First-principles data

compound, symmetry, system, method, remark, result, expt.
GeSi2C2Sn, Imm2, +1% uniaxial strain along [010], optB88-vdW, -, calculated band gap 0.00 eV, -
ordered GeS0.25Se0.75, "Pmc2_1, orthorhombic", -1% uniaxial strain along [100], LDA, -, electron effective mass 0.23 electron masses, -
RuCoPtNi, "Pmmm, orthorhombic", on the lattice of FeCoPtNi, GGA-PBEsol, doubtful, magnetic moment 0.57 μB per atom, -
TiV2RuO6, "R3, rhombohedral", +1% biaxial strain in the (0001) plane, PW91, -, magnetic moment 0.40 μB per atom, -
AgAlTe2, I-42d, "+2.25% biaxial strain in the (001) plane, other dimensions held", HSE06@PBE, -, calculated smallest direct gap 1.678 eV, unstrained AgAlTe2 (I-42d): band gap = 2.35 eV
ordered Hf0.5Ti0.5NbN2, "P2/m, monoclinic", +1.5% biaxial strain in the (001) plane, GGA-PBEsol, -, volume 10.7 Å³ per atom, -
BaPbHf2O6, P4/mmm, +0.8% biaxial strain in the (001) plane, GGA-PBE, -, calculated band gap 3.47 eV, -
In3Sb3Se4Te5, "Cm, monoclinic", -, r2SCAN+rVV10, doubtful: it includes the strain energy of another functional's geometry, formation energy -0.32 eV per atom, -
WGeSi, "I4mm, tetragonal", "+2.25% biaxial strain in the (100) plane, other dimensions held", PET-MAD-S 1.6 (machine-learned potential), -, "energy relative to the unstrained cell 19.53 meV/atom; mean in-plane stress, positive in tension 9.450 GPa", -
ordered Hg0.25Zn0.75O, "P3m1, trigonal", -, GGA-PBE, -, formation energy -1.08 eV per atom, -
Mg2SnGeO6, R3, +2% biaxial strain in the (11-20) plane, PBE+D3(BJ), doubtful, hole mass (harmonic mean over directions) 1.989 m_e, -
Fe3Ni3Si2, "Pmmm, orthorhombic", -1% biaxial strain in the (100) plane, GGA-PBEsol, -, magnetic moment 0.81 μB per atom, -